According to PBEsol, zinc-blende GaSb in F-43m has a bulk modulus B of 49 GPa. In the lab, it shows a bulk modulus of 56.2 GPa (300 K, from elastic constants).

At the r²SCAN+rVV10 level, a sheet of CoCl2 shows an electron affinity (EA) of 5.34 eV.